DFT results

formula; space group; theory; atomic volume [Å³/atom]; experiment
Cr3VSe2S4; Imm2, No. 44; DFT (r2SCAN); 19.4; -
Ba4Sb2S9; I-4, No. 82; r2SCAN+rVV10; 32.6; -
Cs(PF6)He2; Fm-3m, No. 225; r2SCAN0; 19.5; -
KZn4AsP2; P4/mmm, No. 123; r2SCANh; 20.7; -
KAuTe; P63/mmc, No. 194; DFT (PBE); 32.9; volume 30.36 Å³/atom (diffraction)
RbCu4Se3; P4/mmm, No. 123; DFT (r2SCAN); 20.1; -
GaCl; Cmcm; r2SCAN+rVV10; 23.6; -
RbNaFe2O4; Pc; DFT (r2SCAN); 15.7; -
(SBr2Cl)(SO3Br); P-1, No. 2; r2SCAN+D4; 25.9; -
HgPdS2; C2/m, No. 12; r2SCAN+rVV10; 20.9; -
Sr2FeIrO6; C2/m, No. 12; PBE+U; 13.1; -
c-sodium thioantimonate; -; DFT (r2SCAN); 23.2; Na3SbS4 (P-421c): volume 23.39 Å³/atom (diffraction)
LaSbAs; P4/nmm; DFT (PBE); 27.7; -
tolovkite (IrSbS); -; DFT (r2SCAN); 18.7; IrSbS (Pca21): volume 18.23 Å³/atom (diffraction)
manganese ditelluride; Pnnm, No. 58; r2SCAN+rVV10; 27.7; MnTe2 (Pa-3): volume 27.89 Å³/atom (diffraction)
ordered Ba0.5Sr0.5VO3; P4/mmm, No. 123; DFT (r2SCAN); 11.8; -
Ir2SbAsTe2; P21, No. 4; DFT (r2SCAN); 21.2; -
DyCuGe; P63mc, No. 186; DFT (PBE); 19.1; -
SrMgVN3; P21, No. 4; DFT (PBEsol); 14.2; -
MnP-type zirconium monotelluride; -; DFT (PBE); 24.7; volume 24.20 Å³/atom (293 K, diffraction)
LiFeCrO4; Pmn21, No. 31; r2SCAN+U; 9.8; -
LaZnNS; P3m1, No. 156; r2SCAN+rVV10; 19.3; -
Na2MnNiH6; P4/mbm, No. 127; DFT (r2SCAN); 9.0; -
Ac2MgSb4; Pm, No. 6; r2SCAN+rVV10; 32.8; -